Computed values

LaPd3B [Pm-3m]
functional: PBEsol
density: 9.477 g/cm³
mean distance to the nearest neighbour: 2.354 Å
lattice constant a: 4.348 Å
mean distance from the La site to its 12 nearest neighbours: 3.074 Å
experiment: a = 4.229 Å (diffraction)

vanadium nitride V4N [No. 221], -0.5% isotropic strain within the (110) plane
functional: LDA
volume: 11.4 Å³/atom